First-principles data

With r2SCAN meta-GGA, we obtain for HfTiCN (P4/mmm) (-0.8% axial strain in the [001] direction) a volume of 11.0 Å³/atom.

Calculations on SnWO5 (Cm) (+1.5% biaxial strain in the (001) plane) with r2SCAN meta-GGA yield a calculated smallest direct gap of 2.683 eV.

Calculations on Ti3SrBa2O9 (P4/mmm) with DFT (PBE) yield an energy of formation of -3.11 eV/atom.

With CHGNet 0.3.0+D3(BJ) (machine-learned potential), we obtain for Ta2O5 (Pmmn) a volume of 14.0 Å³/atom. In experiments on Ta2O5 (Pmmm), the volume is 12.73 Å³/atom (diffraction).

With HSE06 hybrid DFT, we obtain for Pb3As2O8 (C2) (cell parameters taken from Pb3V2O8) a calculated band gap of 4.71 eV.

Calculations on ordered Ga0.5Al0.5As0.5Sb0.5 (R3m) with DFT-LDA yield an elastic constant C33 of 128.9 GPa and an elastic constant C44 of 33.17 GPa.

With PBE0@PBE, we obtain for Pt2SnS3Se3 (P3m1) (+0.75% axial strain in the [11-20] direction) a calculated smallest direct gap of 1.996 eV.

With DFT (PBEsol), we obtain for α-AuTi3 (Pm-3m) (remark: doubtful) a mean Fermi velocity of 1.741 10⁵ m/s.

With DFT (PBE), we obtain for SnO2 (I4/m) (-0.8% uniaxial strain along [001]) a mean electron mass of 0.30 m_e. When unstrained SnO2 (P42/mnm) is measured, the electron mass is 0.3 m_e (density-of-states).

With r2SCAN+rVV10, we obtain for CrVS4 (P-6m2) a net moment of 0.49 μB/atom.

Calculations on a sheet of WSeS (+0.75% uniaxial strain along a shortest lattice vector) with LAK (remark: doubtful) yield an ionization energy of 5.39 eV.

Calculations on ZrW (Cmmm) with PET-OMat-S (machine-learned potential) yield a bulk modulus of 157 GPa.

Calculations on tetragonal PdO (P42/mmc) with r2SCAN meta-GGA yield an elastic constant C44 of 26.52 GPa, a Poisson's ratio (Hill average) of 0.405, a longitudinal speed of sound in a polycrystal of 5.326 km/s, a transverse speed of sound in a polycrystal of 2.126 km/s and an elastic Debye temperature of 308.6 K.

With PET-MAD-S 1.6 (machine-learned potential), we obtain for BAlSbAs (Pmc21) (ordering with Pm symmetry, 67% of pairs unlike) an energy relative to the Pm order with 50% unlike pairs of -24.35 meV/atom.

Calculations on ordered Hf0.5Zr0.5C (R-3m) with rev-vdW-DF2 yield a volume of 12.6 Å³/atom.

Calculations on CdHgTe2 (Cm) with Stillinger-Weber (force field) yield an energy relative to the Cm order with 39% unlike pairs of 0.009 meV/atom.

Calculations on In4P2AsSb (P-4m2) (at 4 GPa) with GFN1-xTB (tight binding) (remark: without LO-TO splitting) yield a top optical phonon of 365 cm-1.

Calculations on HfGeSi2O8 (I-4m2) with SevenNet-l3i5 (machine-learned potential) yield a volume of 10.4 Å³/atom.

With PBE+D2, we obtain for FeCuC2O6 (R-3) a largest spin moment on one atom of 3.695 μB.

Calculations on scandium monoselenide (ScSe) (P-3m1) with DFT-LDA yield a volume of 21.1 Å³/atom. Experimentally, ScSe (Fm-3m) has a volume of 20.09 Å³/atom (diffraction).

Calculations on CuAl (P4/mmm) (-2.25% axial strain in the [110] direction) with DFT (PBEsol) yield a calculated band gap of 0.00 eV. When unstrained CuAl (C2/m) is measured, the band gap is 0 eV (metallic, no gap).

Calculations on gallium(III) arsenide (GaAs) (R-3m) with GW (G0W0@PBE) yield a calculated smallest direct gap of 1.261 eV. As measured, GaAs (zincblende, F-43m) has a band gap of 1.4 eV.

Calculations on PbGeCl4 (R-3m) with DFT (PBE) yield a volume of 26.7 Å³/atom.

Calculations on AlB2-type YB2 (P6/mmm) with DFT (PBE) yield a density of 5.063 g/cm³, a mean distance to the nearest neighbour of 2.171 Å, a lattice constant a of 3.295 Å, a lattice constant c of 3.856 Å and a mean distance from the Y site to its 12 nearest neighbours of 2.708 Å. Experimentally, it has a density of 5.07 g/cm³ (AlB2 type, calculated from lattice constants, X-ray density) and a = 3.304, c = 3.846 Å (AlB2 type).